| Crystal | Symmetry | System | measured | Functional | Remark | Result |
|---|---|---|---|---|---|---|
| YScGaN3 | P3m1 | Zn-for-Ga substitution, 1 in 4 | - | DFT (PBEsol) | doubtful: the moment doesn't fit the electron count, so bands are partly filled on this k-mesh | total spin moment per cell 0.534 Bohr magnetons; largest local spin magnetic moment μ_spin 0.047 Bohr magnetons |
| AgCdSb3 | I4mm | nanosheet, 1 layer | - | DFT-LDA | - | cleaving energy 0.5 J m⁻² |
| Zr6CN3 | R3 | - | - | DFT (PBE) | - | DOS within ~0.4 eV of EF 0.550 states/eV per atom |
| GaAl2As2P | Cm | (010) surface, 10.0 Å film | - | DFT (PBE) | - | IP 5.3 eV |
| ZrSnSe4 | P2/m | nanosheet, 1 layer | - | MACE-MPA-0 (machine-learned potential) | doubtful: it includes the strain energy of another functional's geometry | formation energy per atom -0.8 eV per atom |
| NiSi2 | P-3m1 | (0001) surface, 10.6 Å film | - | DFT (PBEsol) | - | DOS within ~0.2 eV of EF 0.467 states/eV per atom |
| Ce2BiO2 | I4/mmm | - | volume 22.35 Å³/atom (diffraction) | MACE-MPA-0 (machine-learned potential) | - | atomic volume 21 Å^3/atom |
| RuCS (100) | Pmn2_1 | 7.1 Å film | - | DFT (PBE) | - | DOS within ~0.2 eV of EF 0.431 states/eV per atom |
| Sn2SiGe3 | P3m1 | P-for-Ge substitution (next to 1 Si and 3 Sn), 1 in 12 | - | r2SCAN+SOC | doubtful: it includes the strain energy of another functional's geometry | substitution energy 0.2 eV |
| 4H-SnS2 | - | nanosheet, 1 layer | - | PBE+D3(BJ) | - | cleaving energy 0.3 J m⁻² |
| In2GaAs2Sb | Cm | - | - | PET-OMat-S+D3(BJ) (machine-learned potential) | without LO-TO splitting | maximum zone-center phonon frequency (no LO-TO splitting) 243 1/cm |
| hcp Fe | P63/mmc | (0001) surface, 15.4 Å film | Fe (Im-3m): work function 4.67 eV | r2SCAN meta-GGA | doubtful | work function φ 5.2 eV |